K2Se3 (Cmc21): theory against experiment

Density. Calculations give 3.272 g/cm³ with DFT-PBE, 3.52 g/cm³ with HSEsol, 3.828 g/cm³ with DFT (LDA), 3.51 g/cm³ with r²SCAN+rVV10, 3.588 g/cm³ with DFT-PBEsol and 3.38 g/cm³ with DFT-r2SCAN. Experiment gives 3.31 g/cm³ (directly measured, not X-ray density).

Volume. Calculations give 31.11 Å³/atom with PET-MAD-S 1.6 (machine-learned potential), 31.94 Å³/atom with DFT-PBE, 27.13 Å³/atom with DFT (LDA), 30.96 Å³/atom with DFT-r2SCAN, 29.18 Å³/atom with DFT-PBEsol, 29.61 Å³/atom with PBE+D3(BJ), 29.79 Å³/atom with r²SCAN+D3(BJ), 29.85 Å³/atom with r²SCAN+rVV10, 32.37 Å³/atom with SevenNet-0 (machine-learned potential), 29.74 Å³/atom with HSEsol and 32.23 Å³/atom with SevenNet-l3i5 (machine-learned potential). Measurements give 30.89 Å³/atom (diffraction).